{"formula": "La3Al2Si4", "sg": "C2/m", "xc": "DFT (r2SCAN)", "lanthanum 5d density of states at the Fermi energy per eV per lanthanum atom": 0.58, "lanthanum 4f density of states at the Fermi energy per eV per lanthanum atom": 0.19, "aluminum 3p density of states at the Fermi energy per eV per aluminum atom": 0.31, "silicon 3p density of states at the Fermi energy per eV per silicon atom": 0.26}
{"formula": "CdBa2SbP", "sg": "P21/m", "xc": "hybrid DFT (HSE06)", "calculated electronic band gap [eV]": 1.03}
{"formula": "MgTe", "sg": "P63/mmc", "experiment": "MgTe (P63mc): volume = 32.42 Å³/atom (diffraction)", "xc": "r2SCAN+rVV10", "mean atomic volume [Å3/atom]": 26.0}
{"formula": "Sc3Te2Se2", "sg": "C2/m", "xc": "r2SCAN+rVV10", "shear modulus G [GPa]": 37.3, "modulus of elasticity [GPa]": 91.8, "Poisson ratio": 0.23, "density [g/cc]": 5.19, "B [GPa]": 56.7, "AU": 0.41}
{"formula": "KNa2BO3", "sg": "Pmmn", "xc": "DFT (r2SCAN)", "B–O nearest-neighbor distance [Å]": 1.38, "Na–O nearest-neighbor distance [Å]": 2.29, "K–O nearest-neighbor distance [Å]": 2.80}
{"formula": "SnTi3", "sg": "Pm-3m", "xc": "DFT (r2SCAN)", "zz component of the Ti electric-field-gradient tensor in its principal axis system [×10²¹ V/m²]": -2.39, "ηQ(Ti)": 0.00, "Ti quadrupolar coupling magnitude [MHz]": 14.3, "highest nuclear quadrupole resonance frequency of titanium [MHz]": 3.06, "zz component of the Sn electric-field-gradient tensor in its principal axis system [×10²¹ V/m²]": 0.00}
{"formula": "AlZn3Ag", "sg": "Cm", "xc": "DFT (r2SCAN)", "interband contribution to ε2 at 0.5 eV": 144, "interband contribution to ε2 at 0.75 eV": 98, "interband contribution to ε2 at 1 eV": 71, "interband contribution to ε2 at 1.25 eV": 46, "interband contribution to ε2 at 1.5 eV": 31, "interband contribution to ε2 at 2 eV": 21}
{"formula": "Au4Cu3Ti", "sg": "Pmma", "xc": "DFT (r2SCAN)", "interband contribution to ε2 at 3 eV": 15, "interband contribution to ε2 at 5 eV": 6.2}